| crystal | symmetry | case | functional | remark | result | lab value |
|---|---|---|---|---|---|---|
| Ca3ZrSi2O9 | P21/c | - | LDA | of the electrons alone, at long wavelengths | RI 1.84; double refraction 0.0259 | refractive index = 1.652 (baghdadite, at 589 nm, least principal value) |
| pyrochlore Sn<sub>2</sub>Ta<sub>2</sub>O<sub>7</sub> | - | - | BEEF-vdW | - | volume 14.1 Å3/atom | volume = 13.04 Å³/atom (diffraction) |
| Cd<sub>4</sub>As<sub>2</sub>I<sub>3</sub> | No. 205 | - | vdW-DF2 | - | formation energy -0.39 eV/atom | - |
| KCu<sub>4</sub>AsS<sub>4</sub> | No. 4 | on the r2SCAN structure | TASK | - | theoretical direct gap E<sub>g</sub>^dir 1.77 eV | - |
| cubic rubidium borohydride | No. 216 | - | revTPSS | - | cell length a 6.975 angstrom | - |
| Cr3Si-type V<sub>3</sub>Ge | - | - | MACE-MPA-0 (a learned potential that was trained on PBE), at its own relaxed structure and not DFT's | - | formation energy -0.33 eV/atom | formation enthalpy = -141.2 kJ/mol, or -0.3659 eV/atom (cubic, 298 K) |
| aluminum iodide | No. 14 | - | revPBE+D3 | - | cell length a 9.463 angstrom; length of lattice vector b 5.921 angstrom; lattice constant c 11.759 angstrom; beta 107.95 ° | - |
| Co4Nb2O9 | P-3c1 | - | HSE06 | in its own antiferromagnetic order | net magnetization 0.00 μB/atom | - |
| rocksalt ytterbium monosulfide | No. 225 | - | optB88-vdW | the same as its TO mode, since it is a metal in this method | zone-center LO phonon frequency 222 cm^-1 | zone-centre LO phonon = 272 cm⁻¹ (300 K) |
| Nb<sub>3</sub>Au | No. 223 | - | LAK | - | volume 18.5 Å3/atom | volume = 17.66 Å³/atom (diffraction) |
| spinel ZnCr<sub>2</sub>Se<sub>4</sub> | - | - | B3LYP | - | theoretical direct gap E<sub>g</sub>^dir 1.71 eV | optical gap = 1.28 eV (at room temperature, by optical measurement, on a single crystal) |
| VMoO5 | P4/n | - | r2SCAN+D4 | - | formation energy -2.35 eV/atom | - |
| nickel carbonate | No. 167 | - | HSE06 | - | formation energy -1.52 eV/atom | formation enthalpy = -664 kJ/mol, or -1.376 eV/atom (298 K) |
| A15 Cr<sub>3</sub>Ir | - | - | GGA-PBE | - | cell length a 4.670 angstrom | a = 4.681 Å (298 K, powder X-ray diffractometry) |
| ZrTe<sub>3</sub>O<sub>8</sub> | No. 206 | - | revPBE+D3 | - | clamped-ion dielectric permittivity ε(∞) 5.06 | - |
| CsTbCdSe<sub>3</sub> | No. 63 | - | optB88-vdW | - | formation energy -1.44 eV/atom | - |
| strontium aluminum niobate | No. 225 | - | r²SCAN | - | static relative permittivity 25.6 | static permittivity = 19 (ceramic, at 8.3 GHz, sintered in oxygen) |
| powellite (calcium molybdate) | - | - | vdW-DF3-opt2 | - | theoretical band gap 3.31 eV | band gap = 3.87 eV (powder, optical band gap) |
| NaVSi2O6 | C2/c | - | r2SCAN0 | - | cell length a 9.596 angstrom; length of lattice vector b 8.675 angstrom; lattice constant c 5.281 angstrom; beta 106.86 ° | a = 9.634, b = 8.741, c = 5.296 Å (on the paper's own axes) |
| Ag5IO6 | R-3c | - | PBE+D3 | - | cell length a 5.896 angstrom; lattice constant c 32.815 angstrom | a = 5.937, c = 32.147 Å (diffraction) |
| NaCl-type lanthanum monosulfide | - | - | r2SCAN0 | - | volume 25.3 Å3/atom | volume = 24.24 Å³/atom (diffraction) |
| iron phosphorus trisulfide | No. 12 | - | optB88-vdW | - | net magnetization 0.00 μB/atom | - |
| vysotskite (PdS) | P42/m | - | vdW-DF2 | - | formation energy -0.39 eV/atom | formation enthalpy = -75 kJ/mol, or -0.389 eV/atom |
| Eu2ZnGe2OS6 | P-421m | - | LAK | - | volume 23.2 Å3/atom | - |